Simulation summary

HSE06, as a correction to r²SCAN+rVV10 predicts that a (20-1) slab of aluminum tungsten oxide (AlWO4) in C2/m (against: TiO2) has a HSE06 ionisation potential (IP) of 7.80 eV and an electron affinity (EA) from the HSE06 hybrid functional of 5.45 eV.

DFT-HSE06 gives chalcopyrite magnesium silicon phosphide a V/N of 20.8 Å3/atom. Experiment gives it a volume of 20.65 Å³/atom (diffraction).

RPBE predicts that the (10-1) surface of Y5GaTe4 in C2/c has a RPBE ΔE_ads(*N) of -0.87 eV.

DFT-r2SCAN gives YHfRu2 intermetallic in Fm-3m an E_f of -0.55 eV per atom.

DFT-r2SCAN gives calcium silver magnesium fluoride (Ca5Ag4Mg5F24) in P21/c a B0 of 79 GPa.

DFT-r2SCAN gives iridium silicide (Ir3Si4) in Pnma a shear modulus μ of 109 GPa and a Young's modulus E of 279 GPa.

DFT-HSE06 predicts that BeBaHF3 in Pnma has a calculated band-gap energy of 7.39 eV.

DFT-r2SCAN predicts that AlGeTaO6 in Pbcn has a calculated band-gap energy of 3.53 eV.

RPBE gives the (130) surface of MoFeSi in Cmcm a RPBE ΔE_ads(*N) of -0.96 eV.

DFT-r2SCAN predicts that a (001) slab of AlRbAs2S5 in P1 (remark: may be polar) has a surface energy γ of 0.45 J/m2.

DFT-r2SCAN predicts that TaCoNi2 intermetallic in Pmmn has a V/N of 12.1 Å3/atom.

the study of adsorption in HSE06 (starting from r²SCAN's structures) predicts that a (0001) slab of ilmenite-type nickel(II) titanate (slab: large) has a HSE06 adsorption energy of OH of 1.39 eV.

DFT-r2SCAN gives a (11-1) slab of Y5Ag2 intermetallic in C2/c a surface energy γ of 1.15 J/m2.

r²SCAN+rVV10 predicts that Bi4SeS2 in R-3m has a D_calc of 7.97 g/cm³, an E_hull (compound itself excluded from the hull) of 42 meV atom⁻¹, an E_coh per atom of 3.00 eV per atom and a DOS(EF) of 0.11 per eV per atom.

r²SCAN+rVV10 predicts that the neutral Te vacancy (V(Te)) in BiSb3Te3 in R-3m has a change in net magnetic moment per vacancy of 0.00 μB.

DFT-r2SCAN gives palmierite-type Ba3Nb2O8 in R-3m a shear modulus μ of 27 GPa and a Young's modulus E of 73 GPa.

RPBE gives the (001) surface of PbLa2Sb2Te3 in P4/nmm a DFT-RPBE adsorption energy Ead of molecularly adsorbed H2O of -0.09 eV.

r²SCANh gives Zn3Be12GeSe16 in R3m (no spin) a calculated band-gap energy of 2.50 eV.

DFT-r2SCAN predicts that Zn2(C2H8N2)(HPO3)2 in P21/c has a B0 of 36 GPa.

DD-r²SCANH with spin-orbit coupling gives MgNb2O6 (magnesium niobate) in P-3 a calculated band-gap energy of 5.84 eV. As measured, MgNb2O6 (Pbcn) has an optical gap of 4.2 eV (single crystal, 15 K, optical absorption edge).

r²SCAN+rVV10 predicts that a (110) slab of potassium gallium selenide (KGaSe2) in I-4m2 has a surface energy γ of 0.40 J/m2.

DFT-r2SCAN gives LiB6 (lithium hexaboride) in Cmmm a net magnetic moment μ of 0.00 μ_B/atom.

DFT-r2SCAN gives NdYb2Ag2 intermetallic in P4/mbm (remark: 4f moments left out) a net magnetic moment μ of 0.00 μ_B/atom.

r²SCAN+rVV10 gives SrLaTe2 in P4/mmm a specific surface energy of the easiest face in its most favourable termination of 0.45 J/m2 and a Φ (lowest-energy face, lowest-energy termination) of 2.35 eV.

DFT-r2SCAN gives a (21-31) slab of phenakite-type Be2GeO4 a valence band maximum below the vacuum level of 7.80 eV.

DFT-HSE06 gives PbVO3 in P4mm a largest atomic magnetic moment of 0.70 μB, a μ0M of 0.00 T and a FM stabilisation energy against the most favourable competing order of -15 meV per magnetic atom.

DFT-r2SCAN gives Mn4SiB4 in Immm (remark: the magnetic order is undecided) a largest atomic magnetic moment of 2.32 μB, a μ0M of 0.00 T, an absolute spin polarisation at the Fermi level of 0.00 % and a FM stabilisation energy against the most favourable competing order of -42 meV per magnetic atom.

DFT-r2SCAN predicts that Ba4La2Cu5TiO14 in P4/mmm has a net magnetic moment μ of 0.00 μ_B/atom.

DFT-r2SCAN predicts that niobium beryllium aluminum carbide (Nb14BeAl6C7) in P63/m has a shear modulus μ of 118 GPa and a Young's modulus E of 291 GPa.

DFT-r2SCAN gives LuHf2IrGeAs in Pmmn a shear modulus μ of 65 GPa and a Young's modulus E of 168 GPa.

HSE06+D3 gives AlMg2Cs2SbTe3 in Cm a calculated direct gap Eg^dir of 2.47 eV, a calculated band gap with SOC of 2.27 eV, a D_calc of 4.53 g/cm³ and an E_hull (compound itself excluded from the hull) of 57 meV atom⁻¹.

DFT-r2SCAN predicts that zirconium lead carbide (Zr2Pb2C) in P-3m1 (remark: the magnetic order is undecided) has a largest atomic magnetic moment of 0.04 μB, a μ0M of 0.03 T and an absolute spin polarisation at the Fermi level of 38 %.